MgCo6Ge6 [P6/mmm], biaxial ε∥ = +0.5%, (10-10) plane
functional: GGA-PBEsol
c-axis lattice parameter: 7.662 Å
calculated density: 8.152 g/cm³
mean nearest-neighbour (NN) spacing: 2.425 Å
distance from germanium to the closest atom in its first coordination shell: 2.394 Å
distance from Ge to its farthest first-shell neighbor: 2.597 Å
relative change in the (10-10) interplanar spacing: -0.316 %
observed: unstrained MgCo6Ge6 (P6/mmm): a = 5.071, c = 7.745 Å (diffraction)

AsI3 [R-3], +2% uniaxial strain parallel to [1-100]
functional: r2SCAN+D3(BJ)
c-axis lattice parameter: 20.65 Å
calculated density: 4.826 g/cm³
mean nearest-neighbour (NN) spacing: 2.661 Å
distance from arsenic to the closest atom in its first coordination shell: 2.659 Å
distance from As to its farthest first-shell neighbor: 3.255 Å
mean ε_trans: -0.182 %
observed: unstrained AsI3 (R-3): a = 7.193, c = 21.372 Å; unstrained AsI3 (hexagonal, R-3): density 4.73 g/cm³ (298 K)

InCuGa2O4 [P-6m2], biaxial ε∥ = +0.8%, (10-10) plane
functional: GGA-PBEsol
c-axis lattice parameter: 12.35 Å
calculated density: 6.633 g/cm³
mean nearest-neighbour (NN) spacing: 1.978 Å
distance from oxygen to the closest atom in its first coordination shell: 1.854 Å
distance from O to its farthest first-shell neighbor: 2.278 Å
relative change in the (10-10) interplanar spacing: -0.513 %

In2SeS [P-6m2], -0.5% uniaxial strain along [11-20]
functional: PBE+D3(BJ)
c-axis lattice parameter: 16.50 Å
calculated density: 5.079 g/cm³
mean nearest-neighbour (NN) spacing: 2.595 Å
distance from sulfur to the closest atom in its first coordination shell: 2.550 Å
distance from S to its farthest first-shell neighbor: 2.553 Å
mean ε_trans: 0.132 %

LaYAl2O6 [I-42m], -1.2% uniaxial strain parallel to [100]
functional: GGA-PBEsol
c-axis lattice parameter: 7.575 Å
calculated density: 6.044 g/cm³
mean nearest-neighbour (NN) spacing: 1.991 Å
distance from aluminum to the closest atom in its first coordination shell: 1.887 Å
distance from Al to its farthest first-shell neighbor: 1.895 Å
mean ε_trans: 0.279 %

trigonal Se [P3_221], biaxial ε∥ = +1.6%, (10-10) plane
functional: PBE+D3(BJ)
c-axis lattice parameter: 5.215 Å
calculated density: 5.351 g/cm³
distance from selenium to the closest atom in its first coordination shell: 2.447 Å
distance from Se to its farthest first-shell neighbor: 2.455 Å
relative change in the (10-10) interplanar spacing: -1.900 %
observed: unstrained Se (grey, P3121): density 4810 kg/m³; unstrained Se (hexagonal (gray, γ), P3121): a = 4.35, c = 4.96 Å (291 K)

ScHf4N5 [I4/m], -1% uniaxial strain parallel to [110]
functional: GGA-PBE
c-axis lattice parameter: 4.527 Å
calculated density: 11.93 g/cm³
mean nearest-neighbour (NN) spacing: 2.248 Å
distance from hafnium to the closest atom in its first coordination shell: 2.245 Å
distance from Hf to its farthest first-shell neighbor: 2.275 Å
mean ε_trans: 0.225 %

CuPt-ordered GaAs0.5Sb0.5
functional: GGA-PBE
remark: doubtful
c-axis lattice parameter: 20.78 Å

Sn2Si4C5Ge [P3m1], +3.6% biaxial strain in the (10-10) plane
functional: r2SCAN meta-GGA
c-axis lattice parameter: 17.51 Å
calculated density: 4.608 g/cm³
mean nearest-neighbour (NN) spacing: 2.005 Å
distance from carbon to the closest atom in its first coordination shell: 1.894 Å
distance from C to its farthest first-shell neighbor: 2.293 Å
relative change in the (10-10) interplanar spacing: -1.739 %

K3CO3F [R-3c], biaxial ε∥ = +2%, (10-10) plane
functional: GGA-PBE
c-axis lattice parameter: 16.75 Å
calculated density: 2.344 g/cm³
mean nearest-neighbour (NN) spacing: 1.974 Å
distance from carbon to the closest atom in its first coordination shell: 1.304 Å
distance from C to its farthest first-shell neighbor: 1.305 Å
relative change in the (10-10) interplanar spacing: -1.647 %
observed: unstrained K3CO3F (R-3c): a = 7.418, c = 16.392 Å (diffraction)

ScMn2AlC [P4/mmm], alternating spin-up and spin-down (100) planes
functional: GGA-PBEsol
c-axis lattice parameter: 3.833 Å
calculated density: 5.112 g/cm³
mean nearest-neighbour (NN) spacing: 2.120 Å

Mn2Pt3Ni3 [P4mm], +1% uniaxial strain parallel to [100]
functional: GGA-PBEsol
c-axis lattice parameter: 7.208 Å
calculated density: 14.14 g/cm³
mean nearest-neighbour (NN) spacing: 2.529 Å
distance from manganese to the closest atom in its first coordination shell: 2.466 Å
distance from Mn to its farthest first-shell neighbor: 2.766 Å
mean ε_trans: -0.377 %

LiSbO3 [R-3], biaxial ε∥ = -1.5%, (11-20) plane
functional: GGA-PBE
c-axis lattice parameter: 14.56 Å
calculated density: 5.057 g/cm³
mean nearest-neighbour (NN) spacing: 2.009 Å
distance from oxygen to the closest atom in its first coordination shell: 1.995 Å
distance from O to its farthest first-shell neighbor: 2.081 Å
relative change in the (11-20) interplanar spacing: 0.828 %
observed: unstrained LiSbO3 (R-3): c = 14.57 Å (powder)

Pb3Ti2SnO9 [P4mm], -1% biaxial strain in the (100) plane
functional: GGA-PBEsol
c-axis lattice parameter: 12.30 Å
calculated density: 8.523 g/cm³
mean nearest-neighbour (NN) spacing: 2.049 Å
distance from lead to the closest atom in its first coordination shell: 2.513 Å
distance from Pb to its farthest first-shell neighbor: 3.087 Å
relative change in the (100) interplanar spacing: 0.820 %

K4HgP2 [R-3m]
functional: GGA-PBEsol
remark: doubtful
c-axis lattice parameter: 26.89 Å
observed: a = 5.671, c = 26.977 Å (diffraction)

In5Te3S2 [I4/mmm], -3% uniaxial strain along [100]
functional: GGA-PBEsol
c-axis lattice parameter: 29.83 Å
calculated density: 6.438 g/cm³
mean nearest-neighbour (NN) spacing: 2.846 Å
distance from indium to the closest atom in its first coordination shell: 2.653 Å
mean ε_trans: 1.098 %

V2NbMoO8 [Cmmm]
functional: GGA-PBE
remark: doubtful
c-axis lattice parameter: 5.819 Å

TiCoNiSi6 [I4mm], +3% uniaxial strain parallel to [100]
functional: GGA-PBE
c-axis lattice parameter: 18.91 Å
calculated density: 4.263 g/cm³
mean nearest-neighbour (NN) spacing: 2.359 Å
distance from cobalt to the closest atom in its first coordination shell: 2.273 Å
distance from Co to its farthest first-shell neighbor: 2.361 Å
mean ε_trans: -0.817 %

Mg3ZnO4 [R-3m], +1% uniaxial strain along [11-20]
functional: GGA-PBE
c-axis lattice parameter: 29.52 Å
calculated density: 4.280 g/cm³
mean nearest-neighbour (NN) spacing: 2.121 Å
distance from zinc to the closest atom in its first coordination shell: 2.146 Å
distance from Zn to its farthest first-shell neighbor: 2.177 Å
mean ε_trans: -0.218 %

omega-WB2, biaxial ε∥ = -2.4%, (10-10) plane
functional: r2SCAN meta-GGA
c-axis lattice parameter: 13.64 Å
calculated density: 12.87 g/cm³
mean nearest-neighbour (NN) spacing: 1.913 Å
distance from tungsten to the closest atom in its first coordination shell: 2.182 Å
distance from W to its farthest first-shell neighbor: 2.356 Å
relative change in the (10-10) interplanar spacing: 1.357 %
observed: unstrained WB2 (P63/mmc): a = 2.986, c = 13.887 Å (polycrystal, Guinier X-ray powder diffraction); unstrained WB2 (hexagonal): density 12.75 g/cm³

ordered In0.5Al1.5O3 [R3], biaxial ε∥ = -0.75%, (10-10) plane
functional: GGA-PBE
c-axis lattice parameter: 13.36 Å
calculated density: 5.027 g/cm³
mean nearest-neighbour (NN) spacing: 1.904 Å
distance from aluminum to the closest atom in its first coordination shell: 1.869 Å
distance from Al to its farthest first-shell neighbor: 2.034 Å
relative change in the (10-10) interplanar spacing: 0.495 %

Ni9Sn2Sb [I4/mmm], -3% uniaxial strain along [100]
functional: GGA-PBE
c-axis lattice parameter: 22.06 Å
calculated density: 9.493 g/cm³
mean nearest-neighbour (NN) spacing: 2.593 Å
distance from tin to the closest atom in its first coordination shell: 2.608 Å
distance from Sn to its farthest first-shell neighbor: 2.654 Å
mean ε_trans: 1.210 %

MnS [P6_3/mmc], -2.4% uniaxial strain parallel to [11-20]
functional: GGA-PBE
c-axis lattice parameter: 5.945 Å
calculated density: 4.571 g/cm³
mean nearest-neighbour (NN) spacing: 2.500 Å
distance from sulfur to the closest atom in its first coordination shell: 2.500 Å
distance from S to its farthest first-shell neighbor: 2.531 Å
observed: unstrained MnS (Fm-3m): density 4 g/cm³

laitakarite (Bi4Se3) [R-3m], biaxial ε∥ = +2%, (11-20) plane
functional: PBE+D3(BJ)
c-axis lattice parameter: 40.30 Å
calculated density: 8.338 g/cm³
mean nearest-neighbour (NN) spacing: 2.962 Å
distance from selenium to the closest atom in its first coordination shell: 2.897 Å
distance from Se to its farthest first-shell neighbor: 3.112 Å
relative change in the (11-20) interplanar spacing: -1.536 %
observed: unstrained Bi4Se3 (hexagonal axes, R-3m): a = 4.27, c = 40 Å (single crystal, X-ray diffraction)